Within rev-vdW-DF2, hexagonal molybdenum ditelluride (-1% equibiaxial strain in (0001)) is found to have a volume of 25.2 Å³/atom. Experiment gives unstrained MoTe2 (P63/mmc) a volume of 24.96 Å³/atom (diffraction). Within r2SCAN, monoclinic ordered In₀.₅Al₀.₅BN₂ in Pm, #6 is found to have a transverse speed of sound in a polycrystal of 4.386 km/s and an elastic Debye temperature of 701.9 K.